Simulation summary

When Al2 Po1 S4 (I4/m) is calculated with r²SCAN+D3(BJ), the computed energy band gap is 2.0 eV.
We ran r²SCAN on delafossite silver aluminium oxide (R-3m) and found that its computed energy band gap is 1.9 eV. In experiments on AgAlO2 (R-3m), the band gap is 3.2 eV (3-layer polytype, powder, diffuse reflectance).
We ran DFT-LDA on Al5 Rh4 Ta1 (P4/mmm) (with the lattice vectors of TaNi₄Al₅) and found that its computed energy band gap is 0.0 eV.
When Au2InO4 (I41/a) is calculated with HSE, the computed energy band gap is 0.0 eV.
When BaMg3Te4 (Pm-3m) is calculated with HSE, the computed energy band gap is 0.5 eV.
We ran DFT-LDA on SrTiO₃ (strontium titanium trioxide) (R-3) and found that its computed energy band gap is 3.6 eV. As measured, SrTiO3 (perovskite) has a band gap of 3.2 eV (indirect, approximate).
When RuAl (ruthenium monoaluminide) (P4mm) is calculated with AM05, the computed energy band gap is 0.0 eV. Measurements on RuAl (Pm-3m) find a band gap of 0 eV (metallic, no gap).
We ran DD-r²SCANH on ordered BiSbS₀.₅Se₀.₅Te₂ (Cm) and found that its computed energy band gap is 0.7 eV.
When Rh1 Sb1 Se1 (P2₁3) is calculated with TM, the computed energy band gap is 0.8 eV.
We ran evGW@r²SCAN on Cd₂SnO₄ (dicadmium stannate) (Pbam) and found that its computed energy band gap is 2.0 eV.
We ran HISS+SOC on Hg2Zn2SSe3 (R3m) and found that its computed energy band gap is 0.9 eV.
When Hg1 Pt1 Ti1 (P4/nmm) (shear strain of +1.2% between the [100] and [001] directions) is calculated with LDA (VWN), the computed energy band gap is 0.0 eV.